Calculated properties

TiTaSi (#127) by HSE03 -> atomic volume 15.6 Å³/atom
MnV (#221) by PET-OMat-S (machine-learned potential) -> atomic volume 11.9 Å³/atom; vs experimental value: volume = 12.19 Å³/atom (diffraction)
MgAl2Se4 (I-42m) by AM05 -> atomic volume 25.6 Å³/atom
CdRbSbCl$_{6}$ (#149) by LDA (remark: doubtful: it relaxed to a cell whose proportions differ from the given one's by over 8%) -> atomic volume 28.0 Å³/atom
CePt2RhB (P4/mmm) by PBEsol -> atomic volume 15.7 Å³/atom
Co$_{3}$Ir$_{2}$ (#139) by r²SCAN (remark: doubtful) -> atomic volume 12.3 Å³/atom
K$_{2}$RbP (#225) by HSE06 -> atomic volume 32.4 Å³/atom
MnCrV$_{4}$ (#123) by PBEsol -> atomic volume 12.1 Å³/atom